DFT results

crystal; space group; system; theory; remark; result; expt.
Ni₃PtCo₂Fe₂; P4mm; -; EAM (force field); without LO-TO splitting; highest phonon wavenumber at q = 0 (without LO–TO splitting) 300 cm⁻¹; -
PtRuBe₂; P4/mmm; -; PET-OMAD-S (machine-learned potential); -; compression modulus 216 GPa; -
GaAl₃O₆; R3; -; r²SCAN; doubtful: it includes the strain energy of another functional's geometry; heat of formation -3.0 eV per atom; -
AlInSb₂; P3m1; -; GGA-PBEsol; -; heat of formation -0.1 eV per atom; -
W2C; Pnnm; -; r²SCAN; -; heat of formation 0.0 eV per atom; W2C (P-3m1): formation enthalpy = -26.4 kJ/mol (298 K)
GaAgKCsCl₆; P4₂/mmc; -; GGA-PBE; -; theoretical Eg 0.2 eV; -
SnSi₇; P-43m; -; r²SCAN; -; "ρ 3.017 g cm⁻³; average nearest-neighbor distance 2.399 Å; lattice parameter a 5.578 Å; mean bond length between the Sn site and its 4 nearest neighbours 2.528 Å"; -
Al₂CuIr; Cmme; +2.4% (010) biaxial strain; PET-OMAD-S (machine-learned potential); -; cell volume per atom 14 A^3/atom; -
AgNaO; F-43m; -1% (001) biaxial strain; PET-MAD-S 1.6 (machine-learned potential); -; "energy relative to the unstrained structure 1.484 meV atom⁻¹; mean biaxial stress (tension positive) -1.629 GPa"; -
AgY₆Li; P-6m2; -; PBE+SOC; -; theoretical Eg 0.0 eV; -
Zr₂Br₃Cl₅; P1; +2% (001) biaxial strain; HSE; -; theoretical Eg 4.2 eV; -
KB₃C₅; Amm2; -; SevenNet-l3i5 (machine-learned potential); -; compression modulus 86 GPa; -
cubic TiBaO₃; Pm-3m; -; GGA-PBE; -; cell volume per atom 13 A^3/atom; volume = 13.14 Å³/atom (298 K, diffraction)
ZrGeSi₄N₈; Pm; -; GFN1-xTB (tight binding); doubtful; hole eff. mass (directional harmonic avg.) 2.264 m_e; -
B2 AlNi; Pm-3m; -; EAM (force field); without LO-TO splitting; highest phonon wavenumber at q = 0 (without LO–TO splitting) 273 cm⁻¹; -
ReMoSe₄; Cm; -; PBE+D3(BJ); -; cell volume per atom 20 A^3/atom; -
PtBrCl; Cc; +1% (010) biaxial strain; rev-vdW-DF2; -; "lattice parameter a 12.29 Å; b-axis length 3.730 Å; unit-cell edge length c 6.898 Å; ρ 6.732 g cm⁻³; average nearest-neighbor distance 2.377 Å; distance from bromine to the closest atom in its first coordination shell 2.439 Å"; -
Sc₂YN₃; P-3m1; +1.6% [1-100] uniaxial strain, lateral dimensions fixed; GGA-PBEsol; -; "energy relative to the unstrained structure 3.692 meV atom⁻¹; uniaxial stress (tension positive) 5.921 GPa"; -
Zr₂HfSr₃O₉; Cmmm; -; GGA-PBEsol; -; conduction-band effective mass 0.48 m_e; -
Mn2NiHgAl4; Pmmm; -; GGA-PBE; -; "average DOS within approximately ±0.2 eV of the Fermi level 0.479 states/eV per atom; spin polarization near the Fermi level -6.46 %; maximum local spin moment 2.479 μ_B"; -
SnPb₄S₂Te₃; C2/m; +1% equibiaxial strain in (001), other strain components zero; r²SCAN; -; theoretical Eg 0.3 eV; -
SbTiO₃; P4mm; -; GGA-PBEsol; -; magnetic moment 0.1 μ_B/atom; -
TiTaRu2; P4/mmm; -; revPBE; -; "average DOS within approximately ±0.2 eV of the Fermi level 0.766 states/eV per atom; mean carrier speed at the Fermi energy 3.476 10⁵ m/s"; -
Ge₃Si₅; P3m1; -; GFN1-xTB (tight binding); -; cell volume per atom 23 A^3/atom; -